First-principles data

compound  space group  case  theory  remark  ΔEf [eV atom⁻¹]  measured
NaBi  P4/mmm, #123  -  DFT (PBE)  -  -0.31  formation enthalpy -15.6 kcal/mol (298 K)
NaLiSe  F-43m, #216  -  DFT (PBEsol)  doubtful: it includes the strain energy of another functional's geometry  -1.09  -
PtAgIrAu3  P4mm, #99  -  WC  doubtful: it includes the strain energy of another functional's geometry  0.12  -
RbZnBr3  P63/mmc  -  DFT (PBE)  -  -1.30  -
FeCo2Ni2  I4/mmm, #139  -  DFT (PBE)  -  0.01  -
Pb2ZrTiO6  Pmm2  -  SevenNet-0 (machine-learned potential)  -  -2.40  -
TaPbSe2  P-6m2, #187  -  r2SCAN+rVV10  doubtful: it includes the strain energy of another functional's geometry  -0.77  -
CoAl  C2/m, #12  -  DFT (PBEsol)  -  -0.43  CoAl (Pm-3m): formation enthalpy -110 kJ/mol, or -0.56 eV/atom (thermochemical measurement)
Ba2PCl  R-3m, #166  -  SCAN  doubtful: it includes the strain energy of another functional's geometry  -1.96  -
IrPdSi2  Pmn21, #31  -  DFT-LDA  doubtful: it includes the strain energy of another functional's geometry  -0.70  -
Ti2Co2NiSi4  P3m1  -  DFT (PBEsol)  -  -0.45  -
MoPt2-type VPt2  Immm  -  DFT-LDA  doubtful: it includes the strain energy of another functional's geometry  -0.53  formation enthalpy -111.6 kJ/mol, or -0.3856 eV/atom (direct synthesis calorimetry at 1473 K)
SnGeSi18  Cm, #8  -  BLYP  doubtful: it includes the strain energy of another functional's geometry  0.08  -
Pt2GeSi  Pmc21, #26  -  DFT (PBEsol)  -  -0.61  -
Ca2AgGe  Amm2, #38  -  PET-OMAD-S (machine-learned potential)  -  -0.45  -
Sn3S2Se4  Cm  -  DFT (PBEsol)  doubtful: it includes the strain energy of another functional's geometry  -0.38  -
In6Se5S  Cm  sheet, 1 layer  PBE+D3(BJ)  -  -0.44  -
FePdSi2  P21  -  optB86b-vdW  doubtful: it includes the strain energy of another functional's geometry  -0.42  -
Co2C  Pnnm  -  DFT-LDA  -  -0.04  formation enthalpy 16.8 kJ/mol (298 K)
BiTaS2Se2  Cm, #8  two-dimensional (2D) nanosheet, thickness 1 layer  DFT-LDA  doubtful: it includes the strain energy of another functional's geometry  -0.47  -
YScSi3N4O3  Cmm2, #35  -  DFT-LDA  doubtful: it includes the strain energy of another functional's geometry  -2.52  -
PtIr2Au3  P4mm, #99  -  r2SCAN meta-GGA  doubtful: it includes the strain energy of another functional's geometry  0.10  -
W2MoS5Se  Cm, #8  two-dimensional (2D) nanosheet, thickness 1 layer  DFT-LDA  doubtful: it includes the strain energy of another functional's geometry  -0.95  -
La3Sc  P63/mmc  -  PET-OMat-S (machine-learned potential)  -  0.06  -